## Fe7Mn in No. 187
MACE-MPA-0 (machine-learned potential) results
bulk modulus: 218 GPa

## HfSnSi2O8 in I-4m2
r²SCAN results
mean electron effective mass: 0.43 m_e

## rock-salt NbC
PBE results
formation energy: -0.6 eV/atom
experiment: formation enthalpy = -140.7 kJ/mol (298 K)

## Ge3Si7 in No. 8, (100) plane strained biaxially by +2%
GFN1-xTB (tight binding) results
remark: doubtful: the gap is so narrow that the bands may be inverted
mean electron effective mass: 0.33 m_e

## RhPd in No. 123, uniaxial ε_[110] = -3.6%, ε⊥ = 0
MACE-MPA-0 (machine-learned potential) results
remark: without LO-TO splitting
highest zone-center phonon frequency: 210 cm-1

## B2NP in No. 187
GFN1-xTB (tight binding) results
remark: doubtful: it relaxed to a cell whose proportions differ from the given one's by over 8%
bulk modulus: 107 GPa

## TaMoSe2Te2 in No. 187, (0001) plane strained biaxially by +2.4%
rev-vdW-DF2 results
lattice constant a: 3.545 Å
lattice constant c: 13.37 Å
density: 7.872 g/cm³
mean distance to the nearest neighbour: 2.692 Å
shortest distance from Ta to its first shell of neighbours: 2.784 Å
longest distance from Ta to its first shell of neighbours: 2.784 Å

## Mg4As2Te in No. 187
PET-OMat-S (machine-learned potential) results
shear modulus (Hill average): 9.47 GPa
Young's modulus (Hill average): 26.13 GPa
elastic constant C11: 65.11 GPa
elastic constant C12: 39.12 GPa
elastic constant C13: 15.37 GPa
elastic constant C33: 60.07 GPa

## TiSiO4 in Cmmm
PBE results
bulk modulus: 236 GPa

## Ba3AlNbO7 in I4mm
PBEsol results
computed smallest direct gap: 0.594 eV

## o-HfO2 in No. 29
MACE-MPA-0+D3(BJ) (machine-learned potential) results
bulk modulus: 222 GPa
experiment: HfO2 (PbCl2 type, Pnma): bulk modulus = 340 GPa

## LiScS2 in No. 166, (0001) plane strained biaxially by -1%
PBE+D3(BJ)-ATM results
remark: without LO-TO splitting
highest zone-center phonon frequency: 377 cm-1

## K5NaTe3 in No. 189
r²SCAN results
formation energy: -1.0 eV/atom

## Ta2NbSi6 in No. 21, (001) plane strained biaxially by -2%
SevenNet-l3i5 (machine-learned potential) results
energy relative to the unstrained cell: 11.73 meV/atom
mean in-plane stress, positive in tension: -6.621 GPa

## YScGaN3 in No. 156, (0001) plane strained biaxially by +1.5%
PET-OMat-S+D3(BJ) (machine-learned potential) results
volume: 12 Å³/atom

## HfTiNbVN4 in P2/m
r²SCAN results
remark: doubtful
net magnetic moment: 0.1 μB/atom

## CuCr2S4 in No. 227, I41/amd before relaxation
PBE results
volume: 17 Å³/atom
experiment: volume = 16.86 Å³/atom (diffraction)

## tetragonal BaTiO3
WC results
remark: doubtful: it includes the strain energy of another functional's geometry
energy relative to the Amm2 structure: 0.72 meV/atom

## CaCo2P2 in No. 139
PBE results
volume: 14 Å³/atom

## VGeSi in P4mm
PBEsol results
density: 6.271 g/cm³
mean distance to the nearest neighbour: 2.572 Å
lattice constant a: 3.173 Å
lattice constant c: 15.96 Å
mean distance from the V site to its 10 nearest neighbours: 2.611 Å

## thortveitite-type In2Si2O7
mBJ results
remark: doubtful
hole mass (harmonic mean over directions): 2.721 m_e

## Pd2Pb in No. 194
PBE results
density of states within about 0.4 eV of the Fermi level: 0.698 states/eV per atom

## In2Al2P3As in No. 160
PBE results
volume: 24 Å³/atom

## MgSiN2 in No. 160
PBEsol results
remark: doubtful
hole mass (harmonic mean over directions): 0.859 m_e